Crystal	Symmetry	Case	Functional	Remark	Volume per atom [Å³ per atom]	lab value
CsLiGeF6	P312, #149	-	PET-MAD-S 1.6 (machine-learned potential)	-	16.6	-
KAlSe2	I-42d, #122	-	HSE06	-	29.1	-
AgNi2IO6	R3, #146	biaxially strained by -1% in the (0001) plane	HSE06	not the ground state	11.5	-
Au4In3Sn3	P2/c, #13	-	PET-OMat-S (machine-learned potential)	-	24.9	-
InGa2BSb4	R3m	-	optB88-vdW	-	28.5	-
AlGa3O6	R3, #146	biaxially strained by +2% in the (0001) plane	GFN1-xTB (tight binding)	-	10.6	-
NaLuTe2	P-6m2	-	r2SCAN	-	30.6	-
RbTe	Pbam, #55	+1.6% uniaxial deformation along [100]	LDA	-	36.2	-
C10H4Cl5NO2S	P-1, #2	-1% uniaxial deformation along [001]	BEEF-vdW	-	16.7	unstrained C10H4Cl5NO2S (P-1): volume = 15.86 Å³/atom (294 K, diffraction)
Mn3Fe6Ni4Pt2	P-1	-	r2SCAN	doubtful	12.6	-
Sr4As2ClBr	P1, #1	-	r2SCAN	-	32.3	-
PbHg3SSe3	P3m1, #156	-	PBEsol	-	30.1	-
W2CoRh	P1	P1 order with 67% unlike pairs	PBEsol	-	13.6	-
Gd2PdAl4Si2	I4/mmm, #139	-	PBEsol	-	18.6	-
La4Ga3FeO12	P-1, #2	-	PBEsol	-	11.8	-
magnesium indium sulfide	I422, #97	at a pressure of 4 GPa	PBEsol	-	20.5	MgIn2S4 (Fd-3m) at ambient pressure: volume = 21.80 Å³/atom (diffraction)
AgLiIn2Te4	I-4, #82	-	r2SCAN	-	33.7	-
CO	Fm-3m	-	r2SCAN+rVV10	-	7.7	-
Cr2OSBr2	Pmmn, #59	at a pressure of 0.5 GPa	rVV10	-	20.2	-
Ru2Al3	I4/mmm	-1% biaxial strain in the (001) plane	OFR2	-	13.3	-
WAl8	I4/mmm, #139	-	MACE-MPA-0 (machine-learned potential)	-	15.8	-
CuZnS2O8	C2/m, #12	biaxially strained by +1.5% in the (001) plane	r2SCAN	-	11.3	-
Re3Ge	Pm-3n, #223	-	MACE-MPA-0 (machine-learned potential)	-	14.7	-
FePd3	I4/mmm, #139	-	EAM (force field)	-	14.0	-
Ti6C3N2	C2/m, #12	biaxially strained by -1% in the (010) plane	PBEsol	-	10.4	-
HfVS4	P-3m1	-	LDA	-	18.0	-
Pt2In	P63/mmc, #194	at a pressure of 15 GPa	SCAN+rVV10	-	15.4	-
HgZn2Te3	Cm, #8	ordered Cm structure	Stillinger-Weber (force field)	-	30.0	-
In3BN2As2	Pmm2, #25	-	PET-MAD-S 1.6 (machine-learned potential)	-	17.7	-
In4N2AsSb	Pmm2	-	PET-OMAD-S (machine-learned potential)	-	22.4	-
SrW2Se6	C2/m, #12	-	r2SCAN-L	-	27.3	-
KSbF6	Fm-3m	-	r2SCAN+SOC	-	22.8	-